compound & space group & case & method & remark & result & expt. \\
\hline
V₄FeGe₃ & I4/mcm, tetragonal & - & MACE-MPA-0 (machine-learned potential) & - & volume 13 Å^3/atom & - \\
(0001) Ag₈Cu surface & P3̄1m, trigonal & 6.9 Å film & HSE03 & doubtful & N(E) within ~0.2 eV of E_F 0.243 states/eV per atom & - \\
La₂PtCu₃ & Fmmm, orthorhombic & - & r2SCAN meta-GGA & - & lattice parameter a 7.778 Å; b-axis length 8.702 Å; lattice parameter c 14.94 Å & - \\
ilmenite-type LiNbO₃ & R3̄, rhombohedral & - & MVS & - & computed largest spacing between adjacent energy levels near the Fermi level 4.568 eV; computed energy gap between occupied and unoccupied states 4.568 eV & LiNbO3 (R3c): band gap 4.09 eV (UV absorption edge) \\
(110) MgScCu₂ surface & Fm3̄m, cubic & 4.5 Å film & TM & doubtful: it includes the strain energy of another functional's geometry & E_surf 1.5 J/m^2 & - \\
LaScCuNi3 & P3m1 & - & DFT (PBEsol) & - & volume 17 Å^3/atom & - \\
V3Mo3Si2 & R32 & - & HSE06 hybrid DFT & - & N(E) within ~0.2 eV of E_F 0.310 states/eV per atom & - \\
Co₂Hf₃Si₄ & C2/m, monoclinic & - & DFT (PBEsol) & without LO-TO splitting & ω_max(Γ) 454 cm-1 & - \\
K₂SO₃ & P3̄m1, trigonal & Ba(K) (site 3 of 3), 1 in 12 & HSE06 hybrid DFT & - & net magnetic moment of the simulation cell (spin only) 1 μ_B; highest spin moment of any atom 0.159 μ_B & - \\
Ba₃Cr₂O₈ & R3̄m, rhombohedral & La(Ba) (6-fold site), 1 in 6 & r²SCAN+rVV10 & doubtful: the cells may differ in a second way, such as a distortion that only some of them made, so their differences needn't come from the stated change & N(E) within ~0.4 eV of E_F 0.305 states/eV per atom & - \\
ZrNb₄VIr₂ & P4̄m2, tetragonal & - & PET-MAD-S 1.6 (machine-learned potential) & - & volume 17 Å^3/atom & - \\
ZrO & C2/m, monoclinic & - & r2SCAN meta-GGA & - & theoretical density 6.513 g/cm³; mean distance to the closest neighbouring atom 2.212 Å; lattice parameter a 10.13 Å; b-axis length 4.472 Å; lattice parameter c 6.318 Å; lattice parameter β (conventional cell) 107.3 deg & - \\
Ta₂Nb₂Ru & I4/mmm, tetragonal & Hf(Ta), 1 in 10 & DFT (PBEsol) & - & N(E) within ~0.4 eV of E_F 0.658 states/eV per atom & - \\
Ga13Si2Al5B5As25 & Cm & middle pair & r2SCAN meta-GGA & doubtful: it includes the strain energy of another functional's geometry & defect–defect interaction energy (negative if attractive) 0.301 eV & - \\
(100) Al₂BAs₃ surface & I4̄m2, tetragonal & 3.8 Å film & HSE06 hybrid DFT & - & computed band gap 1.9 eV & - \\
(100) YPd₃Au₄ surface & I4/mmm, tetragonal & 10.2 Å film & HSE12 & - & N(E) within ~0.2 eV of E_F 0.306 states/eV per atom & - \\